Calculated properties

CoPt2Ni (P3m1, trigonal) ((0001) in-plane biaxial strain of +3%, no out-of-plane cell relaxation) was studied in WC, where its magnetization M equals 0.83 Bohr magnetons per atom.

Within PBEsol, MnCdTe2 (R3m, rhombohedral) (↑↓↑↓ spin stacking of (0001) planes) is found to have a magnetization M of 0.00 Bohr magnetons per atom.

Sr3Mn2WO9 (P63mc, hexagonal) was studied in r2SCAN, where its magnetization M equals 0.53 Bohr magnetons per atom.

Within PBE, wolframite-type ferrous tungstate (↑↓↑↓ spin stacking of (001) planes) is found to have a magnetization M of 0.00 Bohr magnetons per atom.

hcp cobalt metal was studied in LDA, where its magnetization M equals 1.52 Bohr magnetons per atom. As measured, Co (P63/mmc) has a saturation moment per atom of 1.74 μB (0 K).

Co2Cu2Al (Imm2) (-1% uniaxial strain along [100]) was studied in optB88-vdW, where its magnetization M equals 0.48 Bohr magnetons per atom.

RuCoAgAl (F-43m) was studied in r2SCAN, where its magnetization M equals 0.49 Bohr magnetons per atom.

Within PBE+U, EuTlHfF7 (Cmcm, orthorhombic) is found to have a magnetization M of 0.70 Bohr magnetons per atom.

Within PBEsol, Ru2PtNi9 (P4/mmm, tetragonal) is found to have a magnetization M of 0.68 Bohr magnetons per atom.

Within PBE+U, Sr2FeB6O12 (P-1, triclinic) is found to have a magnetization M of 0.19 Bohr magnetons per atom.

Within PBE+U, EuCrPb3 (Pbcm, orthorhombic) is found to have a magnetization M of 0.81 Bohr magnetons per atom.

Within LAK, Li2NbOsO6 (R3, rhombohedral) is found to have a magnetization M of 0.00 Bohr magnetons per atom.

L10 FeNi (P4/mmm) was studied in r2SCAN, where its magnetization M equals 1.76 Bohr magnetons per atom. Experimentally, FeNi (alloy, Fm-3m) has a saturation moment per atom of 1.64 μB (magnetic induction).

FeCo2Te4 (C2/m, monoclinic) was studied in SCAN, where its magnetization M equals 0.37 Bohr magnetons per atom.

Within PBEsol, Mn (Im-3m) (remark: not the ground state) is found to have a magnetization M of 0.80 Bohr magnetons per atom.

Within PBEsol, TaCo2 (Fd-3m, cubic) is found to have a magnetization M of 0.19 Bohr magnetons per atom.

Within PBEsol, TiCrN2 (P4/mmm) is found to have a magnetization M of 0.60 Bohr magnetons per atom.

VSn3S6Se2 (P2/m) (-0.8% biaxial strain in the (001) plane) was studied in LDA, where its magnetization M equals 0.06 Bohr magnetons per atom.

Mn2Ir3Ni3 (P4mm, tetragonal) was studied in LDA, where its magnetization M equals 0.73 Bohr magnetons per atom.

Within PBEsol, FeCoNi2 (Pmmm, orthorhombic) (remark: doubtful) is found to have a magnetization M of 1.39 Bohr magnetons per atom.

Within LDA, Mn2CoNi (P4/mmm) is found to have a magnetization M of 2.23 Bohr magnetons per atom.

KTiSe2 (R3m) (-4.5% biaxial strain in the (0001) plane, other dimensions held) was studied in LDA, where its magnetization M equals 0.00 Bohr magnetons per atom.

Within AM05+U, manganese monoselenide (MnSe) (R-3m, rhombohedral) (-0.75% equibiaxial strain in (0001)) is found to have a magnetization M of 0.00 Bohr magnetons per atom.

Within r2SCAN, LiFeZrO4 (Imma, orthorhombic) is found to have a magnetization M of 0.00 Bohr magnetons per atom.